{"compound": "Mg2SiO4 (magnesium orthosilicate)", "space_group": "I-42d", "system": "under an applied pressure of 1.5 GPa", "method": "PBEsol", "volume [Å³/atom]": 10.8, "measured": "Mg2SiO4 (Pnma) at ambient pressure: volume 10.33 Å³/atom (298 K, diffraction)"}
{"compound": "zinc blende SnGe", "system": "+1.5% (001) biaxial strain", "method": "LDA", "volume [Å³/atom]": 28.2}